Calculated properties

beta-germanium diselenide, orbitals: Ge Se by r2SCAN+rVV10 -> calculated minimum vertical gap of the isolated monolayer minus its band gap 0.00 eV, IP of the freestanding monolayer 6.09 eV, vacuum level difference across the freestanding monolayer 0.00 eV, calculated ΔEg (free-standing 1L − bulk) 0.33 eV, 2D magnetization M2D of a freestanding layer 0 μB per nm²
AgCeP4O12 (space group P21/c) by r2SCAN+U -> mass per unit volume 3.87 g cm⁻³, signed distance to the hull of all other phases (positive above) -14 meV/atom
WNa6N4 (space group P42/nmc) by r²SCAN -> calculated band gap Eg 1.86 eV
RuMnSb6(100) (space group C2/m), slab: large by RPBE -> RPBE Ead(CO) -0.82 eV
Sr15PbGe16O48 (space group Fm-3m) by r2SCANh -> mass per unit volume 6.57 g cm⁻³, signed distance to the hull of all other phases (positive above) 87 meV/atom
CaBaSb3 (space group Pnna) by r2SCAN+rVV10 -> cell volume per atom 32.8 Å³ per atom
Nb6Mg3O11 (space group P-3m1) by r2SCAN+rVV10 -> mass per unit volume 5.70 g cm⁻³, signed distance to the hull of all other phases (positive above) -10 meV/atom, crystal binding energy relative to isolated atoms 6.60 eV/atom
zinc silicate-III(210) by r²SCAN -> E_surf 0.82 J/m2
hafnon (hafnium silicate) by r2SCAN, Reuss's bound at 300 K -> bulk modulus in the Reuss approximation at T = 300 K from the r2SCAN meta-GGA 228.3 GPa
GaCo4Fe (space group P3m1) by r²SCAN -> cell volume per atom 11.4 Å³ per atom
AlCdAsTe(11-20) (space group R3m) by r2SCAN+rVV10 -> VBM depth below vacuum 5.32 eV
La5PbTe4 (space group I4/m) by r2SCAN+rVV10 (remark: 93% if the elements aren't told apart) -> Wulff area ratio A_{hkl}/A_total for the dominant form 59 %
Ti4C3Bi (space group R-3m) by r²SCAN -> formation energy per atom -0.78 eV/atom
Ba2ZnAs2 (space group Ibam) by an optimally tuned hybrid (PBE-based, with a spin-orbit correction) -> min. direct gap minus Eg (optimally tuned hybrid DFT) 0.10 eV
wurtzite-stannite CdCu2SiS4, neutral S vacancy by HSE06 -> change in net spin moment caused by a single vacancy 0.00 Bohr magnetons
Ta3NaO8 (space group P21/m) by DD-r2SCANH with spin-orbit coupling -> calculated band gap Eg 6.99 eV
In2Sc(131) (space group Cmmm) by r²SCAN -> E_surf 0.86 J/m2
AuLiI4 (space group P21/c) by HSE06 -> calculated direct band gap 1.33 eV, calculated Eg (with SOC) 0.90 eV
SrSbF5 (space group Pbcm) by r²SCAN -> bulk modulus 44 GPa
iron vanadate (FeVO4) (space group Cc) by r²SCAN -> bulk modulus 116 GPa; vs observed: FeVO4 (P2/c): bulk modulus = 174 GPa (high-pressure powder XRD)
ErKTe2 (space group R-3m) by G0W0 from r2SCAN, before the exciton (remark: 4f levels left out) -> calculated G0W0 band gap without excitonic effects 2.76 eV
BaLi2Te2 (space group I4/mmm) by DD-RSH-CAM with spin-orbit coupling -> calculated band gap Eg 2.26 eV
zirconium molybdate (ZrMo2O8) (space group C2/m) by r2SCAN+rVV10 -> cell volume per atom 14.3 Å³ per atom; vs observed: ZrMo2O8 (C2/c): volume = 13.00 Å³/atom (diffraction)
Mg2GaPN4 (space group Pc) by r²SCAN -> mass per unit volume 3.87 g cm⁻³, signed distance to the hull of all other phases (positive above) -4 meV/atom, crystal binding energy relative to isolated atoms 4.61 eV/atom
RuThSiN (space group P4/nmm) by r²SCAN -> cell volume per atom 17.7 Å³ per atom
Ta31RuLi32O64 (space group Amm2) by r²SCAN -> cell volume per atom 9.5 Å³ per atom
AlRh3Ca2(10-11) (space group R-3m) by the study of adsorption in HSE06 (starting from r2SCAN's structures) -> Ead of H using HSE06 -0.76 eV, Ead of S using HSE06 -2.442 eV, difference in adsorption energies (H minus S) at the HSE06 level 1.68 eV
VMg2N3 (space group Cc), neutral N vacancy, N-rich by r²SCAN -> E_form 2.40 eV
Hf4TaOs5 (space group P4/mmm), (105) surface by r²SCAN -> E_surf 2.60 J/m2
L12 Pd3Cr by r²SCAN -> calculated band gap Eg 0.00 eV
Al2Ca3N4(011) (space group P212121) by r²SCAN -> E_surf 1.33 J/m2
Rh3ZrB(111) (space group Pm-3m) by RPBE -> RPBE Ead(CO) -2.00 eV